Calculated properties

compound  space group  theory  result  lab value
AuLu  Cmcm  DFT (r2SCAN)  formation energy per atom -0.93 eV atom⁻¹  -
PbLi$_{2}$GeS$_{4}$  I$\bar{4}$2m  hybrid DFT (HSE06)  theoretical band gap 3.06 eV  optical gap = 2.41 eV (reported as an indirect gap, at an unstated temperature)